With GLLB-SC, we obtain for Sr2Sn (space group Fm-3m) an electron band mass of 0.49 m_e.
With DFT-r2SCAN, we obtain for TaNbMn (space group Imma) (remark: doubtful; without LO-TO splitting) a highest phonon wavenumber at q = 0 (without LO–TO splitting) of 354 cm^-1.
With DFT-HSE06, we obtain for ordered Sn0.5Ge0.5As (space group I-42d) a lowest optical-branch frequency at the BZ center (negative for an imaginary mode) of 43.14 cm^-1.
With DFT-PBEsol, we obtain for Ca5Cd (space group P4/mmm) a cell volume per atom of 36.0 A^3/atom.
With DFT-HSE06, we obtain for Cu2FeSiSe4 (space group Fmm2) (remark: doubtful: it includes the strain energy of another functional's geometry) an E_form of -0.49 eV/atom.
With MACE-MPA-0 (machine-learned potential), we obtain for HfFeNiSi2 (space group I-4m2) a cell volume per atom of 13.7 A^3/atom.
Calculations on VPd2Ag (space group Fmmm) with PET-OMat-S (machine-learned potential) yield a cell volume per atom of 15.4 A^3/atom.
When CuBr (F-43m) at ambient pressure is measured, the volume is 23.03 Å³/atom (diffraction). With DFT-r2SCAN, we obtain for gamma-copper monobromide (at 1 GPa) a cell volume per atom of 22.2 A^3/atom.
With AM05, we obtain for TiNb2Mn3 (space group P4/mmm) (-0.5% uniaxial strain along [100]) a net magnetization of 0.07 Bohr magnetons per atom.
With DFT-r2SCAN, we obtain for ZrVNb2 (space group Imm2) a crystal density of 7.366 g/cm3, an average nearest-neighbor distance of 2.885 Å, an average distance between V and its 8 nearest neighbours of 2.885 Å and an average distance between Zr and its 8 nearest neighbours of 2.885 Å.
With PET-OMAD-S (machine-learned potential), we obtain for In4N3P (space group P-43m) an average lattice thermal conductivity at 300 K of 28.11 W/m-K and an average lattice thermal conductivity of the isotopically pure crystal at 300 K of 28.19 W/m-K.
With PBEsol+D3(BJ), we obtain for InAl4PAs4 (space group R3m) a hole conductivity effective mass (directional harmonic mean) of 0.248 m_e.
With DFT-HSE06, we obtain for BaMgAu (space group P4/nmm) a bulk modulus B_0 of 16 GPa.
With rigid-ion Morse (force field), we obtain for Mg2GeO4 (magnesium orthogermanate) (space group Imma) (+2% uniaxial strain along [001]) a strain energy of 1.582 meV/atom and a uniaxial stress (+ tensile, − compressive) of 2.383 GPa.
When Ti (P63/mmc) is measured, the C44 is 46.7 GPa (single crystal, 300 K), the Poisson's ratio is 0.33 (alpha, hcp, commercially pure), the longitudinal speed of sound is 6100 m/s (298 K), the transverse speed of sound is 3125 m/s (298 K) and the Debye temperature is 426 K (hcp, 0 K, calorimetric). Calculations on alpha-titanium (space group P63/mmc) with PET-OMAD-S (machine-learned potential) yield a second-order elastic constant C44 of 41.94 GPa, a Hill-averaged Poisson ratio of 0.308, a longitudinal wave speed c_L in a polycrystal of 6.020 km s⁻¹, an isotropic aggregate V_S of 3.168 km s⁻¹ and a Θ_D (elastic) of 412.5 K.
Calculations on rock-salt scandium monoselenide (+1.5% biaxial strain in the (110) plane) with DFT-PBEsol yield a mean density of states in a window of roughly ±0.2 eV centred on E_F of 0.605 states/eV per atom, an average Fermi velocity of 6.525 10⁵ m/s, a strain energy of 4.455 meV/atom and a ⟨σ_∥⟩ (tension positive) of 2.288 GPa.
With PBEsol+D3(BJ), we obtain for RbHgBiBr6 (space group P312) a calculated energy band gap of 2.40 eV.
With TASK, we obtain for RbPN2 (space group Fd-3m) (remark: doubtful) a hole conductivity effective mass (directional harmonic mean) of 0.680 m_e.
Calculations on AgZrTa (space group Cmme) with DFT-PBEsol yield a longitudinal wave speed c_L in a polycrystal of 3.898 km s⁻¹, an isotropic aggregate V_S of 1.632 km s⁻¹ and a Θ_D (elastic) of 207.2 K.
With DFT-PBEsol, we obtain for LaIr2Al3 (space group P6/mmm) a bulk modulus B_0 of 144 GPa.
Calculations on VCr2 (space group Fd-3m) with SevenNet-l3i5 (machine-learned potential) yield a cell volume per atom of 12.4 A^3/atom.
Calculations on Pd4Au (space group Immm) (+1.5% biaxial strain in the (010) plane) with DFT-r2SCAN yield a mean density of states in a window of roughly ±0.2 eV centred on E_F of 1.682 states/eV per atom, a strain energy of 1.364 meV/atom and a ⟨σ_∥⟩ (tension positive) of 0.883 GPa.
Calculations on TaZrCN (space group Pmm2) with DFT-HSE06 (remark: without LO-TO splitting) yield a highest phonon wavenumber at q = 0 (without LO–TO splitting) of 766 cm^-1.
With MACE-MPA-0 (machine-learned potential), we obtain for Ni2GaSi (space group P63/mmc) a bulk modulus B_0 of 152 GPa.
Calculations on CdSbP (space group C2) (+0.5% uniaxial strain along [100]) with DFT-HSE06 yield a calculated minimum vertical band gap of 1.362 eV, a strain energy of 0.125 meV/atom and a uniaxial stress (+ tensile, − compressive) of 0.294 GPa.
With DFT (LDA), we obtain for B3GaN4 (space group P3m1) a cell volume per atom of 7.0 A^3/atom.
With DFT-r2SCAN, we obtain for InGa2BP4 (space group Pm) (on the lattice of InGa2BAs4) an average nearest-neighbor distance of 2.282 Å and an average distance from the P site to its first coordination shell of 2.367 Å.
With DFT-HSE06, we obtain for Zr2WN (space group P63/mmc) a cell volume per atom of 15.8 A^3/atom.
With BLYP, we obtain for RbKCdTe2 (space group I-4m2) a calculated minimum vertical band gap of 0.655 eV.
Calculations on IrPtGe (space group F-43m) with optB86b-vdW yield a lowest optical-branch frequency at the BZ center (negative for an imaginary mode) of 161.8 cm^-1.
With DFT-PBEsol, we obtain for RbGeSbBr6 (space group P312) (-1% uniaxial strain along [0001]) a cell volume per atom of 37.3 A^3/atom.
Calculations on Pt4SeS3 (space group I-42m) with DFT-r2SCAN yield an E_form of -0.50 eV/atom.